Computed values

B5P4Sb (space group Imm2) was studied in GFN1-xTB (tight binding), where its elastic Debye temperature equals 784.4 K.

Within PBE, RbAlO2 (space group Pna21) (-3% biaxial strain in the (001) plane, other dimensions held) is found to have a hole mass (harmonic mean over directions) of 1.753 m_e, an energy relative to the unstrained cell of 17.54 meV/atom and a mean in-plane stress, positive in tension of -5.834 GPa.

A sheet of HgSnS2 was studied in LDA, where its energy of formation equals -0.15 eV per atom.

Within LDA, Sn2GeSeTe2 (space group P-3m1) (remark: doubtful) is found to have an elastic constant C44 of 59.98 GPa, a Poisson's ratio (Hill average) of 0.233, a longitudinal speed of sound in a polycrystal of 4.064 km/s, a transverse speed of sound in a polycrystal of 2.397 km/s and an elastic Debye temperature of 261.8 K.

GeSn3S5Se3 (space group Pm) (+1.6% biaxial strain in the (001) plane) was studied in PBE+D3(BJ), where its lattice constant a equals 6.457 Å, its lattice constant b equals 3.736 Å, its lattice constant c equals 11.48 Å, its density equals 4.953 g/cm³, its mean distance to the nearest neighbour equals 2.577 Å and its shortest distance from S to its first shell of neighbours equals 2.458 Å.

Hf4ZrN5 (space group R-3m) was studied in PBEsol, where its lattice constant a equals 3.184 Å, its lattice constant c equals 39.02 Å, its density equals 12.73 g/cm³, its mean distance to the nearest neighbour equals 2.241 Å, its shortest distance from Zr to its first shell of neighbours equals 2.290 Å and its longest distance from Zr to its first shell of neighbours equals 2.290 Å.

Within rev-vdW-DF2, WMoO6 (space group Pmc2_1) (+1.5% biaxial strain in the (001) plane) is found to have a volume of 12.8 Å³ per atom.

Bi2InGaO6 (space group P-6m2) (at 6 GPa) was studied in LDA, where its hole mass (harmonic mean over directions) equals 1.253 m_e.

HfNbTi2Si4 (space group Pmmm) was studied in PET-OMAD-S (machine-learned potential) (remark: without LO-TO splitting), where its top optical phonon equals 384 cm⁻¹.

Within MACE-MPA-0 (machine-learned potential), TaGe (space group F-43m) (remark: without LO-TO splitting) is found to have a top optical phonon of 185 cm⁻¹.

ZrTi2N3 (space group C2/m) was studied in TPSS, where its calculated band gap equals 0.00 eV.

Within EAM (force field), L12 FeNi3 (space group Pm-3m) (remark: without LO-TO splitting) is found to have a top optical phonon of 311 cm⁻¹.

Within PBE+D3(BJ), ZnTe (space group F-43m) is found to have a volume of 28.5 Å³ per atom. Measurements on ZnTe (F-43m) find a volume of 28.08 Å³/atom (diffraction).

Ti7TaSiC3 (space group Cm) was studied in PBE, where its shortest distance from Ta to its first shell of neighbours equals 2.132 Å and its longest distance from Ta to its first shell of neighbours equals 2.132 Å.

BC8 C was studied in non-SCC DFTB (tight binding), where its volume equals 5.7 Å³ per atom. When C (Fd-3m) is measured, the volume is 5.67 Å³/atom (313 K, diffraction).

Within PBEsol, MgZnSe2 (space group R3m) (remark: without LO-TO splitting) is found to have a top optical phonon of 293 cm⁻¹.